With r²SCAN+rVV10, we obtain for indium trihydroxide (In(OH)3) in R3c, rhombohedral a volume of 9.1 Å3/atom.
Calculations on Zr2CoAl3 in R-3m, rhombohedral with r2SCAN meta-GGA yield a volume of 16.7 Å3/atom.
With DFT (PBEsol), we obtain for dithallium oxide (Tl2O) in R-3m, rhombohedral a volume of 22.5 Å3/atom. Experimentally, it has a volume of 22.51 Å³/atom (diffraction).
Calculations on BeGa2Se4 in I-4, tetragonal with rev-vdW-DF2 yield a volume of 22.4 Å3/atom.
With r2SCAN meta-GGA, we obtain for La2ScAlO6 in R32, rhombohedral a volume of 12.1 Å3/atom.
With DFT (PBE), we obtain for chromic arsenate (CrAsO4) in I41md, tetragonal a volume of 9.9 Å3/atom.
With r²SCAN+U, we obtain for Cr2VSiO6 in P-1 a volume of 10.1 Å3/atom.
Calculations on MoSiTe3 in R-3, rhombohedral with r²SCAN+rVV10 yield a volume of 28.6 Å3/atom.
Calculations on Mg2H3(BH4) in C2, monoclinic with HSE06 hybrid DFT yield a volume of 12.6 Å3/atom.
Calculations on ZrCuSiAs in P4/nmm, tetragonal with r2SCAN meta-GGA yield a volume of 16.1 Å3/atom.
Calculations on Cs2MgBr4 in P21/c, monoclinic with HSEsol yield a volume of 39.0 Å3/atom.
Calculations on KYP2O6 in P63/mmc, hexagonal with r2SCAN meta-GGA yield a volume of 15.8 Å3/atom.
With r²SCAN+U, we obtain for CsZnFeF6 in Imma, orthorhombic a volume of 15.8 Å3/atom.
Calculations on Li2CuN in Pnma, orthorhombic with r²SCAN+rVV10 yield a volume of 10.5 Å3/atom.
With PBE0, we obtain for Ba2CaWO6 in Fm-3m a volume of 14.8 Å3/atom. In experiments on Ba2CaWO6 (I4/m), the volume is 14.76 Å³/atom (diffraction).
Calculations on tetragonal TlInSe2 in I4/mcm with DFT (PBEsol) yield a volume of 27.1 Å3/atom. Measurements on it find a volume of 27.90 Å³/atom (diffraction).